Calculations on Mn2TlAsSe (I4mm) with r2SCAN meta-GGA yield a largest atomic moment of 3.99 μB, a magnetisation of 0.00 T and a lead of parallel spins over the best other order of -446 meV per magnetic atom.
With r2SCAN meta-GGA, we obtain for CeRuN₂H (P4/mmm) (remark: the magnetic order is undecided) a largest atomic moment of 0.37 μB, a magnetisation of 0.21 T, a size of the spin polarisation at Fermi level of 10 % and a lead of parallel spins over the best other order of 1 meV per magnetic atom.
Calculations on AlSiS₄ (I4̄) with r2SCAN meta-GGA yield a largest atomic moment of 0.14 μB, a magnetisation of 0.09 T, a size of the spin polarisation at Fermi level of 99 % and a lead of parallel spins over the best other order of 15 meV per magnetic atom.
Calculations on TiMoSn (Cmcm) with r2SCAN meta-GGA (remark: the magnetic order is undecided) yield a largest atomic moment of 0.19 μB, a magnetisation of 0.05 T, a size of the spin polarisation at Fermi level of 11 % and a lead of parallel spins over the best other order of 1.8 meV per magnetic atom.
Calculations on LaBe2 (P6/mmm) with r2SCAN+rVV10 yield a largest atomic moment of 0.32 μB, a magnetisation of 0.26 T and a size of the spin polarisation at Fermi level of 21 %.
With r2SCAN meta-GGA, we obtain for CsCl-type CoAl a largest atomic moment of 0.59 μB, a magnetisation of 0.00 T, a size of the spin polarisation at Fermi level of 0.0 % and a lead of parallel spins over the best other order of -21 meV per magnetic atom.
Calculations on YNbGe (P4/nmm) with r2SCAN meta-GGA yield a largest atomic moment of 0.23 μB, a magnetisation of 0.13 T, a size of the spin polarisation at Fermi level of 42 % and a lead of parallel spins over the best other order of 7 meV per magnetic atom.
With r2SCAN meta-GGA, we obtain for cubic perovskite BaPaO₃ a largest atomic moment of 0.73 μB, a magnetisation of 0.00 T and a lead of parallel spins over the best other order of -4 meV per magnetic atom.
With r2SCAN+rVV10, we obtain for LaVGe₃ (P6₃/mmc) a largest atomic moment of 1.53 μB, a magnetisation of 0.00 T, a size of the spin polarisation at Fermi level of 0.0 % and a lead of parallel spins over the best other order of -129 meV per magnetic atom.
Calculations on LiTi₃O₄ (Pm3̄m) with r2SCAN meta-GGA yield a largest atomic moment of 0.72 μB, a magnetisation of 0.09 T, a size of the spin polarisation at Fermi level of 13 % and a lead of parallel spins over the best other order of -36 meV per magnetic atom.
With r2SCAN meta-GGA, we obtain for FeNiSn₄ (I422) a largest atomic moment of 2.47 μB, a magnetisation of 0.00 T, a size of the spin polarisation at Fermi level of 0.0 % and a lead of parallel spins over the best other order of -16 meV per magnetic atom.
Calculations on Mn₃As₂ (P3̄m1) with r2SCAN meta-GGA yield a largest atomic moment of 4.30 μB, a magnetisation of 0.00 T and a lead of parallel spins over the best other order of -334 meV per magnetic atom. When Mn3As2 (C2/m) is measured, the ordered moment is 4.48 μB (for Mn, give or take 0.13, the largest of four Mn sites, at 3 K, by neutron diffraction, on a powder) and the saturation moment per atom is 0.1938 μB (magnetometry).
With r2SCAN+U, we obtain for Na₂MnTeO₆ (R3) (remark: the magnetic order is undecided) a largest atomic moment of 2.64 μB, a magnetisation of 0.29 T and a lead of parallel spins over the best other order of 0.0 meV per magnetic atom.
Calculations on Zr₈Zn (P6̄2m) with r2SCAN+rVV10 (remark: the magnetic order is undecided) yield a largest atomic moment of 0.27 μB, a magnetisation of 0.12 T, a size of the spin polarisation at Fermi level of 27 % and a lead of parallel spins over the best other order of 3.3 meV per magnetic atom.
Calculations on RbFeS₂ (C2/c) with r2SCAN+rVV10 yield a largest atomic moment of 3.24 μB and a magnetisation of 0.00 T. Measurements on RbFeS2 (C2/c) find an ordered moment of 1.8 μB (powder, for Fe, neutron diffraction).
Calculations on Pa₃Sb₄ (I4̄3d) with r2SCAN meta-GGA (remark: the magnetic order is undecided) yield a largest atomic moment of 0.88 μB, a magnetisation of 0.18 T, a size of the spin polarisation at Fermi level of 98 % and a lead of parallel spins over the best other order of 2 meV per magnetic atom.
Calculations on Nb₂CoB₂ (P4/mbm) with r2SCAN meta-GGA yield a largest atomic moment of 1.70 μB, a magnetisation of 0.42 T, a size of the spin polarisation at Fermi level of 6 % and a lead of parallel spins over the best other order of 17.5 meV per magnetic atom.
With r2SCAN meta-GGA, we obtain for PdPt₃ (Pm3̄m) a largest atomic moment of 0.37 μB, a magnetisation of 0.23 T and a size of the spin polarisation at Fermi level of 32 %.
With r2SCAN meta-GGA, we obtain for Ba₄AlSi₃ (C2/m) (remark: the magnetic order is undecided) a largest atomic moment of 0.05 μB, a magnetisation of 0.02 T and a size of the spin polarisation at Fermi level of 20 %.
With r2SCAN+rVV10, we obtain for Ba₂MnCd₃As₄ (P2₁/m) a largest atomic moment of 4.13 μB, a magnetisation of 0.00 T and a lead of parallel spins over the best other order of -176 meV per magnetic atom.
Calculations on Tl₂Sr₂CuO₆ (I4/mmm) with r2SCAN meta-GGA yield a largest atomic moment of 0.35 μB, a magnetisation of 0.00 T, a size of the spin polarisation at Fermi level of 0.0 % and a lead of parallel spins over the best other order of -18 meV per magnetic atom.
With r2SCAN meta-GGA, we obtain for Lu₂ScRuC₄ (Immm) a largest atomic moment of 0.17 μB, a magnetisation of 0.00 T, a size of the spin polarisation at Fermi level of 0.0 % and a lead of parallel spins over the best other order of -1 meV per magnetic atom.
With r2SCAN meta-GGA, we obtain for Zr3Fe8Sn (P-4m2) a largest atomic moment of 2.57 μB, a magnetisation of 1.04 T, a size of the spin polarisation at Fermi level of 2 % and a lead of parallel spins over the best other order of 111 meV per magnetic atom.
Calculations on CaPaP₂ (R3̄m) with r2SCAN meta-GGA yield a largest atomic moment of 0.48 μB, a magnetisation of 0.00 T, a size of the spin polarisation at Fermi level of 0.0 % and a lead of parallel spins over the best other order of -9 meV per magnetic atom.